Computed values

Crystal, Space group, System, measured, Functional, Remark, Result
CdBeO2, I-42d, -, -, DFT-r2SCAN, -, "phonon thermal conductivity κph in the direction where it is highest, from the Boltzmann equation with r2SCAN at 300 K 8.99 W/m-K"
HgGaAlGeAs4, "P-421m, No. 113", -, -, DFT-r2SCAN, -, formation energy -0.26 eV per atom
Ba4RuH10, Cmmm, -, -, DFT-HSE06, -, computed bandgap 1.78 eV
NaLiCa4Sb2O2, "Pmm2, No. 25", -, -, "HSE06 with spin-orbit coupling where it matters, averaged at 300 K, over all directions", -, direction-averaged hole mass from HSE06 0.29 m₀
La2RuCN2, "Immm, No. 71", -, -, r²SCAN+rVV10, the magnetic order is undecided, net magnetization 0.00 μ_B/atom
Sc2SbTe, "P63/mmc, No. 194", -, -, DFT-r2SCAN, -, average volume per atom 25.6 Å³/atom
Ta2O3F3, "R-3m, No. 166", -, -, DFT-r2SCAN, -, bulk modulus B0 166 GPa
ZrRhSi, P-62m, -, -, DFT-PBEsol, -, formation energy -1.12 eV per atom
Fe3Pt, Immm, (001) surface, -, DFT-r2SCAN, -, surface energy σ 2.10 J m-2
InBi, "P4/mmm, No. 123", -, InBi (P4/nmm): volume 29.88 Å³/atom (diffraction), DFT-r2SCAN, -, average volume per atom 29.8 Å³/atom
Cs2ZnPb, "Cmcm, No. 63", -, -, DFT-r2SCAN, -, density 4.93 g cm⁻³; energy above the lowest-energy combination of other phases -11 meV/atom; cohesion energy 1.64 eV per atom
MgZr4C5, "I4/m, No. 87", -, -, DFT-r2SCAN, -, formation energy -0.53 eV per atom
Mn2Fe3Ga3, "Cmmm, No. 65", -, -, DFT-r2SCAN, -, density 7.85 g cm⁻³; energy above the lowest-energy combination of other phases 52 meV/atom; cohesion energy 3.75 eV per atom; DOS(EF) 0.48 per eV per atom
La2AlI3, P-3m1, -, -, DFT-r2SCAN, -, average volume per atom 38.9 Å³/atom
MgAl3, "R-3m, No. 166", spin-orbit: if heavy, -, isotropic Eliashberg theory in r²SCAN, -, "superconducting critical temperature Tc (isotropic Migdal–Eliashberg, r2SCAN, with any spin–orbit coupling correction) 0.7 K"
TiNbBi2, P4mm, -, -, DFT-r2SCAN, -, intrinsic resistivity at 300 K 17.0 μΩ cm
AlSiCN, P3m1, -, -, GW (G0W0@r²SCAN), -, computed bandgap 4.92 eV
Zn2GeON2, I-4m2, -, -, a fit to the RPA's screening (on r²SCAN's bands), -, range-separation parameter of the model dielectric function 1.42 Å⁻¹
KFeAlH6(100), "C2/m, No. 12", non-spin-polarized, -, r²SCAN+rVV10, -, surface energy σ 0.25 J m-2
LaSiBO5, Pc, -, -, "r²SCAN with the gap of HSE06, with independent particles", -, maximum principal long-wavelength index of refraction 1.76; Wemple–DiDomenico oscillator energy 12.5 eV
Ag2Ni2Mn3FePd2(PO4)6, "C2, No. 5", -, -, r²SCAN+U, -, bulk modulus B0 128 GPa
Cu2O3, "I-4m2, No. 119", -, -, DFT-r2SCAN, -, formation energy -0.25 eV per atom
MnFeAl2, I4/mmm, -, -, DFT-r2SCAN, -, density 5.11 g cm⁻³; energy above the lowest-energy combination of other phases -7 meV/atom; cohesion energy 4.06 eV per atom; DOS(EF) 0.47 per eV per atom
SrAcGaTiO6(111), "P21/m, No. 11", -, -, DFT-r2SCAN, -, surface energy σ 1.25 J m-2